First-principles data

CuMgAs(10-10) surface [P63mc], film thickness 7.1 Å; PET-OMat-S (machine-learned potential); specific surface energy: 0.95 J m⁻²
Ir6VNb [P-6m2]; GGA-PBEsol; vL (polycrystal): 5.720 km/s; speed of sound (shear waves, polycrystal): 3.287 km/s; elastic Debye temperature θD: 449.5 K
Tl2MgSiTe4(100) surface [I-42m], film thickness 12.5 Å; HSE; calculated bandgap energy: 1.36 eV
TaSc8(001) surface [I4/mmm], film thickness 6.7 Å; GGA-PBEsol; work function φ: 3.28 eV
HgCd4Se2Te3 [R3m]; HSE; calculated minimum direct band gap: 0.704 eV
ordered In0.5Al0.5P [I-42d], substitutional zinc impurity at the indium site, 1-in-8 replacement; PET-MAD-S 1.6 (machine-learned potential); substitution energy: 0.29 eV
infinite-layer NiLaO2, substitutional cerium impurity at the lanthanum site, 1-in-8 replacement; optB86b-vdW+SOC (remark: doubtful); net spin magnetization integrated over the cell: 0.013 μ_B
Ni3PtCo3(0001) surface [P63/m], film thickness 8.2 Å; HSEsol (remark: doubtful: it includes the strain energy of another functional's geometry); specific surface energy: 1.64 J m⁻²
LiSnBr3 [P21/m], (010) surface, 4.3 Å film; MS2 (remark: doubtful: it includes the strain energy of another functional's geometry); specific surface energy: 0.09 J m⁻²
magnesium carbodiimide(11-20) surface [P63/mmc], film thickness 6.5 Å; r²SCAN+rVV10; valence band maximum below the vacuum level: 5.64 eV
Zn6Ni5Mn(001) surface [Immm], film thickness 11.3 Å; HSE; calculated bandgap energy: 0.00 eV
Mo2W4Ta3(0001) surface [P-3m1], film thickness 16.5 Å; GGA-PBEsol; density of electronic states g(E) within roughly 0.2 eV on either side of the Fermi level: 0.664 states/eV per atom
Mo2WTaSe8 [Cm]; rVV10; density of electronic states g(E) within roughly 0.4 eV on either side of the Fermi level: 0.351 states/eV per atom
ErSeO3Cl [Pnma]; GGA-PBEsol; unit cell dimension a: 7.135 Å; b lattice parameter: 6.903 Å; c: 8.734 Å; mass per unit volume: 5.091 g/cm3; average nearest-neighbor distance: 1.951 Å; minimum distance between any two atoms: 1.686 Å; vs expt.: a = 7.218, b = 6.922, c = 8.743 Å (diffraction, on the paper's own axes)
Ta2NaKO6 [Fm-3m], substitutional strontium impurity at the potassium site, 1-in-4 replacement; GGA-PBEsol (remark: doubtful); substitution energy: -2.16 eV
Ag3ScAsPO8 [Cm]; GGA-PBEsol (remark: doubtful: the cell and its end members may not have kept one structure); mixing energy relative to ScAg3As2O8 and ScAg3P2O8 in the C2/m structure: 2.647 meV/atom